| formula | space group | case | functional | remark | result | observed |
|---|---|---|---|---|---|---|
| Pd3Co | No. 65 | - | DFT (r2SCAN) | - | average volume per atom 14.2 Å^3/atom | - |
| La4PtO8 | Cmmm | at 6 GPa | hybrid DFT (HSE06) | - | calculated minimum direct energy gap 3.502 eV | - |
| Ag2MoBr6 | R-3 | +0.5% uniaxial strain along [11-20] | r2SCAN+rVV10 | - | cell parameter a 6.861 Å; unit-cell parameter c 17.81 Å; volumetric mass density 5.408 g/cm³; mean distance to the closest neighbouring atom 2.623 Å; minimum first-shell distance around Ag 2.808 Å; longest center-to-vertex distance in the Ag coordination polyhedron 2.864 Å | - |
| CO2 | Pbcn | at 3 GPa | PET-MAD-S 1.6+D3(BJ) (machine-learned potential) | - | average volume per atom 11.9 Å^3/atom | CO2 (Pa-3) at ambient pressure: volume 14.82 Å³/atom (150 K, diffraction) |
| BiInSi2O7 | No. 5 | - | hybrid DFT (HSE06) | - | calculated minimum direct energy gap 4.802 eV; median of the optical transition energies 11.02 eV | - |
| MnCuNi2Al4 | P4/mmm | - | DFT (PBEsol) | - | speed of sound (shear waves, polycrystal) 3.533 km s⁻¹; θD from elastic constants 508.4 K | - |
| Pb7Lu3 | No. 65 | - | hybrid DFT (HSE06) | - | average volume per atom 27.8 Å^3/atom | - |
| Mg2FeH6 | Fm-3m | +6.75% shear strain between [110] and [001] | PBE0 | - | calculated minimum direct energy gap 4.624 eV | - |
| Au3AsSe3 | R3c | - | DFT (LDA) | - | calculated minimum direct energy gap 1.177 eV | - |
| Al8Ge | No. 139 | - | PET-MAD-S 1.6 (machine-learned potential) | without LO-TO splitting | top zone-centre optical mode 285 1/cm | - |
| ordered Sc0.5In0.5N | No. 156 | -1.2% uniaxial strain along [0001] | SevenNet-l3i5 (machine-learned potential) | - | average volume per atom 14.9 Å^3/atom | - |
| CuAu-ordered GaP0.5As0.5 | No. 115 | +2% biaxial strain in the (001) plane, other dimensions held | PET-OMat-S (machine-learned potential) | - | strain energy Es 8.055 meV per atom; half-trace of the in-plane stress tensor (compression negative) 2.794 GPa | - |
| Al4In2P3Sb3 | No. 115 | - | N12-SX | - | calculated energy gap 1.20 eV | - |
| C6H5IN2 | No. 2 | - | r2SCAN+D3(BJ) | - | bulk modulus K 7 GPa | - |
| CoTa2 | No. 140 | -1% biaxial strain in the (110) plane | DFT (PBEsol) | - | average volume per atom 14.9 Å^3/atom | unstrained CoTa2 (I4/mcm): volume 15.49 Å³/atom (diffraction) |
| Co5Mo | No. 65 | - | PET-OMat-S (machine-learned potential) | - | average volume per atom 11.3 Å^3/atom | - |